DFT results

DFT-PBEsol predicts that MgAg2La in Fm-3m has a calculated band-gap energy of 0.00 eV.

EAM (force field) predicts that a (0001) slab of hcp Cu (10.3 Å thick) has a γ_surf of 1.22 J m⁻². Experiment gives Cu (Fm-3m) a mean surface energy of 1.65 J/m² (solid-vapour).

HSE06@PBE gives In2Ga6P6SbAs in P1 a calculated band-gap energy of 1.38 eV.

PBEsol+D3(BJ) predicts that RbLaF4 in R-3m has a formation enthalpy of -3.88 eV per atom.

DFT-PBE predicts that the (0001) surface of Li2AuP in P63/mmc (7.8 Å film) has a ⟨dNN⟩ of 2.515 angstrom, a vertical distance between the film's topmost and bottommost nuclei of 6.295 angstrom and a minimum interatomic distance of 2.479 angstrom.

LAK predicts that Na2TaNbO6 in R3 (remark: doubtful: it includes the strain energy of another functional's geometry) has a formation enthalpy of -2.86 eV per atom.

DFT (LDA) gives a (11-20) slab of ordered AlP0.2As0.6Sb0.2 in R3m (8.2 Å thick) an electron affinity (EA) of 4.45 eV.

MACE-MPA-0 (machine-learned potential) gives CaPbSnHfO6 in Pmm2 a largest normal-mode wavenumber at the simulation cell's Brillouin-zone center of 750.2 cm⁻¹.

DFT-PBEsol predicts that rocksalt RbBr in Fm-3m has a formation enthalpy of -1.87 eV per atom. Experimentally, it has a formation enthalpy of -2.0448 eV/atom (298 K).

DFT (LDA) predicts that a neutral Ge vacancy (site 2 of 2) in Si2CGe in R3m (32-atom cell) (remark: doubtful: the average over energy may be far from the value at the Fermi level itself, and can even change the other way) has a DOS near EF (about ±0.4 eV) of 0.172 states/eV per atom.

DFT-PBE gives PdNiGeSi in Pmm2 a cell length a of 3.333 angstrom, a lattice parameter b of 3.371 angstrom, a unit cell dimension c of 4.990 angstrom, a density of 7.874 g/cm^3, a ⟨dNN⟩ of 2.393 angstrom and a minimum interatomic distance of 2.383 angstrom.

DFT-PBEsol gives a fluorine-on-oxygen substitution (F_{O}) (next to 2 Sn) in Ba2TiSnO6 in P4mm (8.33% F-doped) a cell length a of 5.741 angstrom, a unit cell dimension c of 4.247 angstrom, an avg. dopant–NN distance (2 neighbors) of 2.215 angstrom and a per-atom volume change ΔV/V0 of 4.058 %.

r2SCAN+D3(BJ)-ATM predicts that a (10-10) slab of K2TiF6 in P-3m1 (19.8 Å thick) has an electron affinity (EA) of 2.41 eV.

HSE06@PBE gives a (11-20) slab of hexagonal ZnTe in P63mc (6.4 Å thick) a calculated band-gap energy of 2.70 eV. Experimentally, ZnTe (P63mc) has an optical gap of 3.13 eV (nanostructure, 1.5 nm, (11-20) face, UV-Vis absorption).

optB88-vdW predicts that Pt2SSe2Te in P3m1 has a DOS near EF (about ±0.4 eV) of 0.255 states/eV per atom.

PBE+D3(BJ) predicts that Sb3AsO6 in P21 has a formation enthalpy of -1.26 eV per atom.

optB88-vdW predicts that a 2D sheet of TaTe2 in P63/mmc (number of layers: 4) (remark: doubtful) has a work function φ of 4.50 eV.

WC predicts that SrZrO3 in Pnma (remark: doubtful: it includes the strain energy of another functional's geometry) has a formation enthalpy of -3.38 eV per atom. When SrZrO3 (Pnma) is measured, the formation enthalpy is -1767.3 kJ/mol, or -3.6634 eV/atom (298 K).

DFT-PBEsol gives a (010) slab of ordered CdS0.5Se0.25Te0.25 in Cm (4.3 Å thick) a calculated band-gap energy of 2.28 eV.

BLYP gives a 2D sheet of ZrVS4 a work function φ of 5.64 eV.

AM05 predicts that a neutral aluminum vacancy defect (Vac_{Al}) (site 1 of 4) in ZnAl6SiN8 in Pm (32-atom host supercell) has a total magnetic moment per cell of 3 Bohr magnetons and a largest local magnetic moment (spin contribution) of 0.767 Bohr magnetons.

DFT-PBE predicts that a (001) slab of rocksalt SiC in Fm-3m (4.1 Å thick) has a DOS near EF (about ±0.2 eV) of 0.526 states/eV per atom.

SevenNet-0 (machine-learned potential) predicts that a (100) slab of Hf4CN in Cmmm (15.2 Å thick) has a γ_surf of 1.90 J m⁻².

WC predicts that the (111) surface of NiCu2 in Fm-3m (15.9 Å film) (remark: doubtful: it includes the strain energy of another functional's geometry) has a γ_surf of 1.20 J m⁻².

PBE+D3(BJ) gives a neutral fluorine vacancy defect (Vac_{F}) (2-fold site) in PbF4 in I4/mmm (25-atom host supercell) a mean radial displacement of the defect's first coordination shell (positive outward) of 0.148 angstrom and a maximum host-atom displacement of 0.148 angstrom.

DFT-PBE predicts that a (110) slab of NbP in I41md (8.2 Å thick) has an IP of 3.69 eV.

DFT-PBE predicts that modified-fluorite RuO2 has a DOS near EF (about ±0.4 eV) of 0.490 states/eV per atom.

DFT-PBEsol predicts that W3Ti2SiC6 in P-62m has a cell volume per atom of 11.5 Å^3/atom.

WC gives a (111) slab of L12 Fe3Ni (8.0 Å thick) a DOS near EF (about ±0.2 eV) of 1.149 states/eV per atom, a degree of spin polarisation around EF of -53.22 % and a largest local magnetic moment (spin contribution) of 2.688 Bohr magnetons.

rSCAN gives a (11-20) slab of NaBiS2 in R-3m (8.1 Å thick) (remark: doubtful: it includes the strain energy of another functional's geometry) a γ_surf of 0.42 J m⁻².

DFT-r2SCAN gives ordered Ga0.5Al0.5P0.5Sb0.5 in R3m an orientationally averaged effective hole mass (harmonic average) of 0.165 mₑ.

DFT-r2SCAN predicts that the (100) surface of Ga4AlSb5 in Imm2 (8.7 Å film) has a γ_surf of 0.59 J m⁻².